Simulation summary

FeNi5 [P4/mmm], (001) plane strained biaxially by +3%, remaining dimensions unchanged | HSEsol | magnetic moment 1.16 μ_B/atom
YMnC2 [Cmcm], spins up-up-down-down | GGA-PBEsol | magnetic moment 0.00 μ_B/atom
IrCo4Ni2 [R3m], -2% isotropic strain within the (0001) plane | r²SCAN | magnetic moment 1.31 μ_B/atom
CoPd5 [R32], (0001) plane strained biaxially by -3%, remaining dimensions unchanged | PBEsol+SOC | magnetic moment 0.62 μ_B/atom
Fe10CoPd [C2/m] | r2SCAN+rVV10 | magnetic moment 2.49 μ_B/atom
NiCo2Sn2 [Pmma], in the NiCo2Ge2 lattice | GGA-PBEsol | magnetic moment 0.06 μ_B/atom
Co2Ag2CuRh [C2/m] | GGA-PBEsol | magnetic moment 0.70 μ_B/atom
Hf2TiFe4Ge4 [Immm] | GGA-PBEsol | magnetic moment 0.39 μ_B/atom
Y2Mn3RuSi4 [P-4m2] | HISS | magnetic moment 1.18 μ_B/atom
Fe3Ni [P2/m] | WC | magnetic moment 1.99 μ_B/atom
Mn4Co3Ni [P4/mmm] | PBEsol+SOC | magnetic moment 2.07 μ_B/atom
beta-USi2, (10-10) plane strained biaxially by +3%, remaining dimensions unchanged | GGA-PBEsol | magnetic moment 0.59 μ_B/atom
WCoCu4 [F-43m] | r²SCAN | magnetic moment 0.19 μ_B/atom
L10-ordered FeAu | GGA-PBEsol | magnetic moment 1.46 μ_B/atom
Mg2Al2FeS6 [C2/m] | SCAN | magnetic moment 0.36 μ_B/atom
CoNi [P4/nmm] | LDA | magnetic moment 1.09 μ_B/atom; vs measured: CoNi (alloy, Fm-3m): saturation moment per atom 1.235 μB (magnetic induction)